DFT results

We ran PET-MAD-S 1.6 (machine-learned potential) on Au2CuSb [P4/mmm] and found that its lowest ω<sub>opt</sub>(Γ) (< 0 if imaginary) is -40.39 cm^-1. When sulvanite NbCu<sub>3</sub>Te<sub>4</sub> [P-43m, no. 215] is calculated with r2SCAN, the atomic volume is 27 Å^3/atom. We ran r2SCAN on moganite (silica) (+3% [100] uniaxial strain) and found that its electron effective mass is 0.50 m_0. As measured, SiO2 (amorphous) has an electron mass of 0.5 m_e (film, tunnelling effective mass, thermally grown thin oxide, Fowler-Nordheim tunnelling). When WMoS<sub>2</sub>Se<sub>2</sub> [P-6m2, no. 187] is calculated with PBE0, the calculated minimum direct band gap is 1.668 eV. Measurements on WMoS2Se2 (alloy, P63/mmc) find an optical gap of 1.74 eV (nanostructure, UV-Vis absorbance). When SnSeTe [P3m1, no. 156] (at the lattice parameters of PtSeTe) is calculated with r2SCAN+rVV10, the calculated energy band gap is 0.0 eV. We ran TASK on CrGe<sub>2</sub> [P6<sub>2</sub>22, no. 180] and found that its hole conductivity effective mass (directional harmonic mean) is 1.332 m_0. We ran LDA on Cu<sub>2</sub>TlAlSe<sub>4</sub> [Ama2, no. 40] (remark: doubtful: it includes the strain energy of another functional's geometry) and found that its ΔH<sub>f</sub> is -0.3 eV/atom. We ran PBEsol on IrPtAg<sub>2</sub>Al<sub>4</sub> [P4mm, no. 99] (+3% [100] uniaxial strain) and found that its atomic volume is 15 Å^3/atom.